DFT results

Within LDA, SnPtS4 (tin platinum sulfide) (space group No. 164) (+2% equibiaxial strain in (0001), other strain components zero) (remark: doubtful) is found to have a mh* (harmonic average over directions) of 1.357 m_0.

Within PBEsol, Te2SiO6 (space group No. 14) is found to have a mh* (harmonic average over directions) of 1.681 m_0.

Within PBEsol, Pb4Mg4S7Se (space group No. 8) (biaxially strained by +0.5% in the (100) plane) is found to have a mh* (harmonic average over directions) of 0.385 m_0, an energy difference ΔE with respect to the unstrained lattice of 0.152 meV per atom and an average of the two in-plane principal stresses (tension taken as positive) of 0.210 GPa.

Within PBEsol, NbVO5 (niobium vanadium oxide) (space group No. 8) (P = 12 GPa) is found to have a mh* (harmonic average over directions) of 1.809 m_0.

cubic TiO2 (space group No. 225) was studied in r2SCAN, where its mh* (harmonic average over directions) equals 0.571 m_0. In experiments on TiO2 (anatase, I41/amd), the hole mass is 0.8 m_e.

Within GLLB-SC, Sn4S5Se3 (space group P3m1) is found to have a mh* (harmonic average over directions) of 0.621 m_0.

Mg5ZnO6 (magnesium zinc oxide) (space group No. 65) was studied in r2SCAN, where its mh* (harmonic average over directions) equals 0.842 m_0.

GeSiO4 (space group Cc) (-1% biaxial strain in the (100) plane) was studied in BLYP (remark: doubtful), where its mh* (harmonic average over directions) equals 6.686 m_0.

α-Si3N4 was studied in GFN1-xTB (tight binding) (remark: doubtful), where its mh* (harmonic average over directions) equals 2.506 m_0.

MgO (magnesium oxide) (space group No. 225) (uniaxially strained by +1% along [111]) was studied in PBEsol, where its mh* (harmonic average over directions) equals 0.866 m_0, its energy difference ΔE with respect to the unstrained lattice equals 0.888 meV per atom and its uniaxial stress σ (positive in tension) equals 3.359 GPa.

Al4P2AsSb (space group No. 38) was studied in PBEsol+D3(BJ), where its mh* (harmonic average over directions) equals 0.263 m_0.

A sheet of Sb2S3 (biaxial strain ε∥ = +0.75%) was studied in optB88-vdW, where its mh* (harmonic average over directions) equals 1.706 m_0.

Cd6ZnS7 (space group Cm) was studied in PBEsol, where its mh* (harmonic average over directions) equals 0.291 m_0.

Within LDA, 3R-WS2 (space group No. 160) is found to have a mh* (harmonic average over directions) of 0.619 m_0. Measurements on WS2 (single layer, P63/mmc) find a hole mass of 0.39 m_e (monolayer, film, 300 K, parabolic fit of ARPES bands).

rocksalt CaSe (space group No. 225) was studied in SCAN, where its mh* (harmonic average over directions) equals 0.427 m_0.

BiNbC2 (bismuth niobium carbide) (space group No. 160) was studied in PBE+D3(BJ), where its mh* (harmonic average over directions) equals 0.590 m_0.

Ge4SSe3 (space group No. 6) was studied in rev-vdW-DF2 (remark: doubtful), where its mh* (harmonic average over directions) equals 0.489 m_0.

Within PBEsol, Mg4Zn3O7 (magnesium zinc oxide) (space group No. 166) (+3% uniaxial deformation along [1-100], cell otherwise fixed) is found to have a mh* (harmonic average over directions) of 1.249 m_0, an energy difference ΔE with respect to the unstrained lattice of 7.558 meV per atom and a uniaxial stress σ (positive in tension) of 8.659 GPa.

Within r2SCAN, CaSrTi2O6 (calcium strontium titanium oxide) (space group No. 25) (remark: doubtful) is found to have a mh* (harmonic average over directions) of 1.280 m_0.

Within PBEsol, o-HfO2 (space group No. 29) (biaxially strained by -1.2% in the (001) plane) is found to have a mh* (harmonic average over directions) of 2.117 m_0 and an average of the two in-plane principal stresses (tension taken as positive) of -6.197 GPa.

Within LDA, LaYAl2O6 (lanthanum yttrium aluminum oxide) (space group No. 121) is found to have a mh* (harmonic average over directions) of 1.080 m_0.

Al3PAs2 (space group No. 119) was studied in PBE, where its mh* (harmonic average over directions) equals 0.267 m_0, its VRH shear modulus G equals 42.13 GPa, its modulus of elasticity (Hill average) equals 105.8 GPa, its single-crystal elastic constant C11 equals 136.5 GPa and its single-crystal elastic constant C12 equals 27.63 GPa.

Within PBE+SOC, rocksalt RbBr (P = 4 GPa) is found to have a mh* (harmonic average over directions) of 1.085 m_0.

A sheet of CdI2 (cadmium iodide) (biaxial strain ε∥ = +2%) was studied in LDA, where its mh* (harmonic average over directions) equals 0.636 m_0, its energy difference ΔE with respect to the unstrained lattice equals 4.901 meV per atom and its average in-plane stress (tensile positive) equals 0.742 N/m.